First-principles data

Cd4SSe3 (space group P4/mmm) by rev-vdW-DF2 (remark: doubtful) → volume per atom 22.3 Å³/atom
Fe4GeSi3 (space group R3) by MACE-MPA-0 (machine-learned potential) → volume per atom 11.2 Å³/atom
cadmium zinc sulfide (CdZnS2) (space group P3m1) by GGA-PBEsol → volume per atom 21.9 Å³/atom
silver copper oxide (AgCuO4) (space group Amm2), external pressure of 7.5 GPa by GGA-PBE → volume per atom 10.1 Å³/atom
GeSc2Se2Te2 (space group I-4m2), +3% strain applied along the [100] axis by PET-OMAD-S (machine-learned potential) → volume per atom 26.2 Å³/atom
GaTaCSn (space group P3m1), external pressure of 1.5 GPa by GGA-PBEsol → volume per atom 17.1 Å³/atom
chromium vanadium oxide (CrVO4) (space group Cmmm) by MACE-MPA-0 (machine-learned potential) → volume per atom 10.2 Å³/atom; vs experimental value: CrVO4 (Cmcm): volume 11.38 Å³/atom (diffraction)
rock-salt PbTe (space group Fm-3m) by GGA-PBEsol → volume per atom 33.2 Å³/atom; vs experimental value: volume 33.36 Å³/atom (120 K, diffraction)
La2YAlO6 (space group C2/m) by MACE-MPA-0 (machine-learned potential) → volume per atom 13.3 Å³/atom
Al4Sb3P (space group P-43m) by GGA-PBEsol → volume per atom 26.9 Å³/atom
yttrium scandium niobium oxide (YScNb2O8) (space group P1), -1% strain applied along the [010] axis by GGA-PBE → volume per atom 11.7 Å³/atom
GaGeSbSe4 (space group I-4m2), external pressure of 1.5 GPa by LDA → volume per atom 22.3 Å³/atom